DFT results

Nb6IrAl (Pm-3) by r²SCAN -> energy of formation -0.4 eV/atom
Cs2NaInBr6 (Fm-3m) by TM -> energy of formation -1.6 eV/atom
SrTeF6 (C2/m) by r²SCAN -> energy of formation -2.9 eV/atom
Ir2CuAl4 (R-3m), shear strain of +1.5% between the [1-100] and [11-20] directions by PET-OMAD-S (machine-learned potential) (remark: without LO-TO splitting) -> top optical phonon 363 cm-1
CaZnBr2 (R-3m) by r²SCAN -> energy of formation -1.5 eV/atom
Hg4Zn2S3Se3 (P3m1), -2.25% (0001) biaxial strain, out-of-plane dimension fixed by r²SCAN -> mean distance to the nearest neighbour 2.463 Å, shortest distance from S to its first shell of neighbours 2.295 Å, longest distance from S to its first shell of neighbours 2.533 Å
WMoRu3Ag3 (Amm2) by r2SCAN+SOC -> energy of formation 0.4 eV/atom
BaPbLu4O8 (Amm2) by MACE-MPA-0 (machine-learned potential) -> bulk modulus 113 GPa
Ba2CdO3 (P-3m1) by GGA-PBEsol -> shear modulus (Hill average) 15.96 GPa, Young's modulus (Hill average) 45.26 GPa, Poisson's ratio (Hill average) 0.417, longitudinal speed of sound in a polycrystal 4.066 km/s, transverse speed of sound in a polycrystal 1.530 km/s, elastic Debye temperature 198.5 K
Li4OBr2 (I4/mmm), +2.25% axial strain in the [110] direction by LDA -> calculated smallest direct gap 4.539 eV
AuSb (I4/mmm) by GGA-PBEsol -> volume 23 Å³/atom
Ta2W5 (R-3m) by OFR2 -> density of states within about 0.2 eV of the Fermi level 0.378 states/eV per atom
Cs2SeCl4Br2 (I4/mmm) by HISS -> elastic Debye temperature 128.4 K
Ta3Ru (Fm-3m) by RPA@r2SCAN -> energy relative to the P4/mmm structure 64.40 meV/atom
BaCaZnAg (Amm2) by r²SCAN -> volume 32 Å³/atom
hcp Hf, +1% (10-10) biaxial strain, out-of-plane dimension fixed by HSEsol -> lowest optical phonon at the zone centre (negative if imaginary) 49.38 cm⁻¹
C49 TiSi2 by GGA-PBEsol (remark: without LO-TO splitting) -> top optical phonon 466 cm-1
Ti3FeIrGa3 (P-6) by r²SCAN -> energy of formation -0.5 eV/atom
HfTaNi2Ge4 (P4mm) by LDA (remark: doubtful: it includes the strain energy of another functional's geometry) -> energy of formation -0.5 eV/atom
Zr2NiGe (P21/m) by GGA-PBEsol -> bulk modulus 144 GPa
BeCu2SnSe2S2 (C2) by r²SCAN -> energy of formation -0.6 eV/atom
ZnAl2SeS3 (Cm) by r2SCAN+D3(BJ) (remark: doubtful: it includes the strain energy of another functional's geometry) -> energy of mixing from ZnAl2Se4 and ZnAl2S4 in the P-42m structure 5.057 meV/atom
orthorhombic Sb2Se3, -3% (010) biaxial strain by r2SCAN+D3(BJ) (remark: without LO-TO splitting) -> top optical phonon 228 cm-1; vs measured: Sb2Se3 (Pnma): highest zone-centre phonon 213 cm⁻¹ (at 300 K, by Raman spectroscopy, on a single crystal)
BaAg2HfSe3S (P1) by DD-RSH-CAM -> calculated band gap 2.2 eV
AgGaSe2 (P-4m2), uniaxial strain ∥ [110]: +2.4%, transverse dimensions constant by HSE12 -> calculated band gap 1.2 eV; vs measured: unstrained AgGaSe2 (I-42d): band gap 1.8 eV (powder, optical band gap)
Cd4HgS4Te (Imm2), -1% biaxial strain in the (001) plane by HSE -> longest distance from S to its first shell of neighbours 2.573 Å, strain normal to the (001) plane 1.434 %
Mg2Cd5STe6 (R3m), +2.4% (0001) biaxial strain, out-of-plane dimension fixed by GGA-PBEsol -> lowest optical phonon at the zone centre (negative if imaginary) 17.38 cm⁻¹
TiPt4Al3 (I4/mmm) by r²SCAN -> density 12.75 g/cm³, mean distance to the nearest neighbour 2.687 Å, lattice constant a 4.584 Å, lattice constant c 11.27 Å, mean distance from the Pt site to its 14 nearest neighbours 2.866 Å
In3GaSb4 (I-42m) by PBE0-1/3 -> calculated band gap 1.4 eV
SO3 (Pnna) by r²SCAN -> calculated band gap 3.2 eV
ordered Zr0.5Ti0.5Te2 (P2/m), shear strain of +1.8% between the [010] and [100] directions by r2SCAN+D3(BJ) -> calculated band gap 0.0 eV
WSi (P4/nmm) by HSE -> density of states within about 0.2 eV of the Fermi level 0.196 states/eV per atom, mean Fermi velocity 5.157 10⁵ m/s